Crystal  Space group  Functional  Remark  Ratio of bulk to shear moduli (K/G)  Speed of longitudinal sound waves [km/s]  Transverse sound velocity [km/s]  Mean sound speed [km/s]  T_Debye [K]  Amorphous limit of the lattice thermal conductivity [W/m·K]  observed
Ba3OS2  P-3m1, No. 164  r2SCAN+rVV10  -  2.14  4.22  2.27  2.53  247  0.53  -
RhGeS3  P21/m  r2SCAN+rVV10  metallic, and in good metals electrons carry most of the heat  1.87  4.17  2.33  2.59  292  0.71  -
YPt2Si2  P4/nmm, No. 129  r2SCAN  metallic, and in good metals electrons carry most of the heat  4.17  4.61  1.97  2.22  257  0.71  -
Mg8In2Ga  Immm, No. 71  r2SCAN  metallic, and in good metals electrons carry most of the heat  2.27  4.56  2.40  2.68  285  0.66  -
LuNi  Pnma  r2SCAN  metallic, and in good metals electrons carry most of the heat  3.05  3.61  1.73  1.94  219  0.56  -
InSiP3  Pnma  r2SCAN  -  1.62  6.02  3.51  3.89  423  0.97  -
Y2TaIr3  P63/mmc  r2SCAN  metallic, and in good metals electrons carry most of the heat  2.62  4.54  2.29  2.56  287  0.72  -
Mo4InAlC2  P-6m2, No. 187  r2SCAN  metallic, and in good metals electrons carry most of the heat  1.81  6.41  3.62  4.02  498  1.3  -
Zr2Rh  I4/mmm  r2SCAN  metallic, and in good metals electrons carry most of the heat  2.60  5.10  2.57  2.88  320  0.79  Zr2Rh (I4/mcm): Debye temperature 188 K (calorimetric, ac calorimetry)
Ba3GeO  Pm-3m, No. 221  r2SCAN+rVV10  -  1.53  3.90  2.31  2.56  244  0.49  -
Cu5AuZn4  P4/mmm, No. 123  r2SCAN  metallic, and in good metals electrons carry most of the heat  4.22  4.29  1.82  2.06  261  0.80  -
CrRhTe4  P2/m, No. 10  r2SCAN+rVV10  metallic, and in good metals electrons carry most of the heat  2.85  3.09  1.51  1.70  173  0.40  -